Calculated properties

PBEsol predicts that a slab cut parallel to the (11-20) plane of Cd2ClP (film thickness ~9 Å, plane indexed on the ordered lattice) has a CBM depth below vacuum of 4.47 eV. Experiment gives F2Mg (P42/mnm) a band gap of 12.4 eV (reflectance). HSE06@PBE gives rutile F2Mg in P4_2/mnm, #136 a calculated direct band gap of 9.105 eV.